DFT results

| crystal | symmetry | system | theory | work function [eV] | measured |
|---|---|---|---|---|---|
| full-Heusler BiPd2Y(110) | - | - | r²SCAN | 3.7 | - |
| tetragonal ZnPd2H2(101) | I4/mmm | - | PBE | 5.1 | - |
| tetragonal Ru2LaSi2(001) | I4/mmm | - | PBE | 2.1 | - |
| monoclinic AuSrN(11-2) | C2/m | - | r²SCAN+rVV10 | 3.2 | - |
| Th2CN | I41/amd | (100) surface | r²SCAN | 1.9 | - |
| tetragonal CoLaSi(001) | P4/nmm | - | PBE | 2.1 | CoLaSi (P4/nmm): work function = 2.7 eV |
| orthorhombic VZrP(201) | Pnma | - | r²SCAN | 3.9 | - |
| tetragonal ZrPrGe(001) | I4/mmm | - | r²SCAN | 2.4 | - |
| D022 Al3Ta(110) | - | - | r²SCAN+rVV10 | 4.1 | Al3Ta (phase not stated): work function = 3 eV (1500 K, approximate) |
| cubic PbAuTh(100) | F-43m | - | r²SCAN | 3.8 | - |
| half-Heusler PbAuY(110) | - | - | r²SCAN+rVV10 | 4.0 | - |
| orthorhombic Ta4ZnLiO12(010) | Cmmm | - | r²SCAN | 7.8 | - |